Calculated properties

As measured, RbAlO2 (Fd-3m) has a volume of 15.47 Å³/atom (diffraction). Within PET-MAD-S 1.6 (machine-learned potential), rubidium aluminate [Fd-3m] is found to have a volume per atom of 16.1 Å³ per atom. Ti3Mo3Co7 [R3m] (+0.75% biaxial strain in the (11-20) plane) was studied in MACE-MPA-0 (machine-learned potential), where its volume per atom equals 13.0 Å³ per atom. In the lab, WCo3 (P63/mmc) shows a volume of 11.69 Å³/atom (diffraction). Within DFT (PBEsol), WCo3 [Pm-3m] is found to have a volume per atom of 11.2 Å³ per atom. Within MACE-MPA-0 (machine-learned potential), ordered Ge0.875Si0.125 [P3m1] is found to have a volume per atom of 23.0 Å³ per atom. ordered Mg0.75Zn0.25Se [Cmmm] was studied in DFT (PBEsol), where its volume per atom equals 19.7 Å³ per atom. LaRhSi3 [I4mm] was studied in DFT (r2SCAN), where its volume per atom equals 18.0 Å³ per atom. Experimentally, PtBi2 (Pa-3) has a volume of 25.09 Å³/atom (diffraction). platinum dibismuthide [P31m] was studied in DFT (r2SCAN), where its volume per atom equals 26.8 Å³ per atom. SnSSe [P-3m1] (-2.4% (0001) biaxial strain) was studied in PBE+D3(BJ), where its volume per atom equals 23.4 Å³ per atom. Within PBE+U, LaV2F11 [I4/mcm] is found to have a volume per atom of 14.8 Å³ per atom. Within PET-OMat-S+D3(BJ) (machine-learned potential), ordered Sb2Se1.5Te1.5 [P-1] (-1% (001) biaxial strain) is found to have a volume per atom of 28.8 Å³ per atom. ordered ZnS0.5Se0.5 [P-4m2] was studied in rev-vdW-DF2, where its volume per atom equals 21.7 Å³ per atom. PbC2O4 [P-1] (+0.5% biaxial strain in the (001) plane) was studied in rev-vdW-DF2, where its volume per atom equals 13.2 Å³ per atom. Pb3CdS4 [R-3m] was studied in DFT-LDA, where its volume per atom equals 23.2 Å³ per atom. Within PBE+U, Na8Mn5O10 [Cm] is found to have a volume per atom of 14.3 Å³ per atom. When CdTe (F-43m) is measured, the volume is 34.01 Å³/atom (diffraction). Within PBEsol+D3(BJ), zinc-blende cadmium telluride is found to have a volume per atom of 33.2 Å³ per atom. Hf2ZrTi2N5 [Imm2] was studied in MACE-MPA-0 (machine-learned potential), where its volume per atom equals 11.1 Å³ per atom.